DFT results

| Crystal | Symmetry | Case | Functional | Remark | Atomic volume [Å³/atom] | lab value |
|---|---|---|---|---|---|---|
| beta-GaS | P63/mmc | -2.25% biaxial strain in the (0001) plane | PBE+D3(BJ) | - | 20.7 | unstrained GaS (P63/mmc): volume = 21.57 Å³/atom (diffraction) |
| trigonal GaCuOS | P3m1 | - | SevenNet-l3i5 (machine-learned potential) | - | 15.3 | - |
| NiCdIn8 | C222 | - | SevenNet-l3i5 (machine-learned potential) | - | 25.2 | - |
| trigonal CrHfCN | P3m1 | - | DFT-PBEsol | - | 10.0 | - |
| cubic sodium thioantimonate | I$\bar{4}$3m | - | MACE-MPA-0+D3(BJ) (machine-learned potential) | - | 22.2 | Na3SbS4 (P-421c): volume = 23.39 Å³/atom (diffraction) |
| WMo2N3 | P-6m2 | - | DFT-PBE | - | 10.2 | - |
| orthorhombic Au$_3$Sb | Pmmn | - | PET-OMat-S (machine-learned potential) | doubtful: it relaxed to a cell whose proportions differ from the given one's by over 8% | 20.3 | - |
| rhombohedral Mg$_2$Ag$_2$CO | R3m | - | SevenNet-0 (machine-learned potential) | - | 15.8 | - |